[GGA-PBEsol] Cu₂GeO₄ (C2/c), -1% biaxial strain in the (110) plane (remark: doubtful: it relaxed to a cell whose proportions differ from the given one's by over 8%): largest local spin magnetic moment μ_spin = 0.553 μ_B, ΔE vs. the undeformed cell = 1.235 meV/atom, avg. in-plane stress (+ = tension) = -1.496 GPa; vs measured: Cu2GeO4 (I41/amd): ordered moment 0.89 μB (for Cu, roughly, at 2 K, by neutron diffraction, on a powder)
[r²SCAN] Mg₂O₅W (Cmcm): calculated band gap = 2.79 eV
[HSE] LaCeCu2Ge2 (P-6m2): volume per atom = 21.8 Å3/atom
[PET-OMAD-S (machine-learned potential)] Cu₃Sn (P6₃/mmc): volume per atom = 13.8 Å3/atom; vs measured: Cu3Sn (Cmcm): volume 14.28 Å³/atom (293 K, diffraction)
[HSE12s] Al₂AsBN₂ (P3m1): effective mass of electrons = 0.28 mₑ
[r²SCAN] Co4Ga3Pb (R-3m) (remark: doubtful: two programs disagree under PBEsol): lattice parameter c = 23.15 angstrom
[DSH] C₂H₈N₄O₃ (P2₁/c), at 0.5 GPa: calculated band gap = 9.36 eV
[HSE] AsGa₄NP₂ (Cm), -1.5% uniaxial strain along [001]: calculated band gap = 0.56 eV